Computed values

Crystal & Symmetry & Functional & Volume per atom [Å^3/atom] & experimental value \\
\hline
La2RuAl3 & R-3m & DFT-PBE & 21.0 & - \\
Nb3As2Se5 & P42/mnm & DFT-r2SCAN & 19.2 & - \\
Sr3In & Fm-3m & DFT-r2SCAN & 40.0 & - \\
ordered LaAs0.25P0.75 & Pm-3m & DFT-PBEsol & 27.2 & - \\
BaSi4 & R-3m & DFT-r2SCAN & 23.7 & - \\
BaPo(BO3)2 & R-3 & DFT-r2SCAN & 14.3 & - \\
CsNi2Sb2 & C2/m & DFT-r2SCAN & 27.5 & - \\
K3NaS3Cl2 & Pmn21 & r2SCAN+rVV10 & 27.4 & - \\
KNb4O5F & P4/mmm & DFT-r2SCAN & 13.2 & volume 13.15 Å³/atom (diffraction) \\
MgGaF5 & C2221 & r2SCAN+rVV10 & 10.8 & - \\
Ca2NH & I41/amd & r2SCAN+D3 & 15.4 & Ca2NH (Fd-3m): volume 16.28 Å³/atom (293 K, diffraction) \\
La2CuSi3 & P-6m2 & DFT-r2SCAN & 21.5 & - \\